Calculated properties

compound & symmetry & case & method & calculated band gap [eV] & lab value \\
\hline
CoCaO2 & P4/mmm, no. 123 & uniaxial [100] strain of +2%, laterally clamped & PW91 & 0.0 & - \\
In4Sb3Bi & Cm & - & PBEsol & 0.0 & - \\
wurtzite AlP & P63mc & +2.25% shear strain between [11-20] and [0001] & GW (G0W0 from LDA) & 2.7 & unstrained AlP (adamantine, F-43m): band gap = 2.41 eV (300 K) \\
B4N3P & Pmm2 & +3.6% uniaxial strain along [010], other dimensions held & PBEsol & 0.0 & - \\
wurtzite ZnTe & P63mc & -3% uniaxial strain along [0001] & HSE06@PBE & 2.0 & ZnTe (P63mc): band gap = 2.3 eV (nanostructure, micro-photoluminescence of single nanowires at room temperature) \\
CdPbSe2 & P3m1, no. 156 & - & PBEsol & 0.9 & - \\
IF3 (iodine trifluoride) & Cmc21, no. 36 & - & revTPSS & 2.1 & - \\
GeSiO4 & Cmmm, no. 65 & -1.5% biaxial strain parallel to (001) & PBE & 2.8 & - \\
In2SSeTe & R3m & - & HSE06 & 0.0 & - \\
GaInNAs & P3m1, no. 156 & - & rSCAN & 0.0 & - \\
MoW2TaS8 & P3m1, no. 156 & uniaxial strain ∥ [1-100]: +3% & r2SCAN+D3(BJ) & 0.0 & - \\
SnGe4STe4 & R3m, no. 160 & +2.4% biaxial strain parallel to (0001) & r2SCAN+rVV10 & 0.6 & - \\
alpha-zirconium monosilicide & - & (010) plane strained biaxially by +1.5%, remaining dimensions unchanged & PBE & 0.0 & unstrained ZrSi (B27, Pnma): band gap = 0 eV (metallic, no gap) \\
tetragonal Ruddlesden-Popper Hf2Sr3O7 & - & uniaxial strain ∥ [110]: +2% & PBEsol & 3.5 & - \\
Ga2InAsSb2 & P3m1, no. 156 & [0001]–[1-100] shear strain: +0.75% & PBEsol & 0.0 & - \\
Al3Ni2Co2 & R-3m, no. 166 & +2.4% biaxial strain parallel to (0001) & PBEsol & 0.0 & - \\